Computed values

| crystal | space group | functional | atomic volume [A^3/atom] | measured |
|---|---|---|---|---|
| ordered Si₀.₅Ge₀.₅ | #186 | PBEsol | 21.4 | - |
| In2Bi | P63/mmc | PBE | 29.5 | - |
| NbWO₄ | #14 | MACE-MPA-0 (machine-learned potential) | 11.4 | - |
| HfGe₂TiO₈ | #82 | PBE | 10.2 | - |
| Zn₄Se₂STe | #25 | PET-MAD-S 1.6 (machine-learned potential) | 23.2 | - |
| Mo₂CoS₄ | #12 | PBE | 15.2 | volume 15.82 Å³/atom (diffraction) |
| Rh2CdPb3 | Fmm2 | LDA | 20.3 | - |
| HfPdSi | #62 | PBEsol | 15.9 | volume 16.05 Å³/atom (diffraction) |
| Au₂Ag₇InSn₂ | #38 | PET-MAD-S 1.6 (machine-learned potential) | 19.3 | - |
| r-TiAl₂ | - | EAM (force field) | 16.6 | TiAl2 (Cmmm): volume 16.09 Å³/atom (diffraction) |
| PbGe₂C | #187 | PET-MAD-S 1.6 (machine-learned potential) | 20.9 | - |
| ordered GaP₀.₄As₀.₆ | #44 | PBEsol | 21.6 | - |
| Sc₃RuC₄ | #71 | r²SCAN | 11.5 | volume 11.51 Å³/atom (293 K, diffraction) |
| GeAsSe | #52 | PET-OMAD-S+D3(BJ) (machine-learned potential) | 23.2 | volume 24.94 Å³/atom (diffraction) |
| Ti₂WN₃ | #12 | PET-OMat-S (machine-learned potential) | 9.8 | - |
| PtLiAgH₂ | #15 | LDA | 10.2 | - |